DFT results

| crystal | space group | theory | result | measured |
|---|---|---|---|---|
| In3Al2As5 | R3m | GFN1-xTB (tight binding) | volume 24.9 A^3/atom | - |
| cadmium selenide (CdSe) | R3m, no. 160 | PET-OMAD-S+D3(BJ) (machine-learned potential) | volume 27.3 A^3/atom | CdSe (P63mc): volume = 28.05 Å³/atom (diffraction) |
| AlRh2Ni | P4/mmm | DFT-PBEsol | volume 12.6 A^3/atom | - |
| Mg₂CdSc₆Hg₃ | Cmmm, no. 65 | PET-OMat-S (machine-learned potential) | frequency of the lowest Γ-point optical mode (negative values denote imaginary frequencies) 40.83 cm⁻¹ | - |
| LaBi₂O₄I | P4/mmm, no. 123 | DFT-r2SCAN | volume 19.7 A^3/atom | volume = 19.32 Å³/atom (diffraction) |
| Ga₄SnSb₂Te | I4̄2m, no. 121 | DFT-r2SCAN | frequency of the lowest Γ-point optical mode (negative values denote imaginary frequencies) 54.91 cm⁻¹ | - |
| HfCu₄Zn | F4̄3m, no. 216 | PET-OMat-S (machine-learned potential) | frequency of the lowest Γ-point optical mode (negative values denote imaginary frequencies) 91.68 cm⁻¹ | - |
| NaRhS2 | R-3m | DFT-PBEsol | formation energy per atom -0.60 eV atom⁻¹ | - |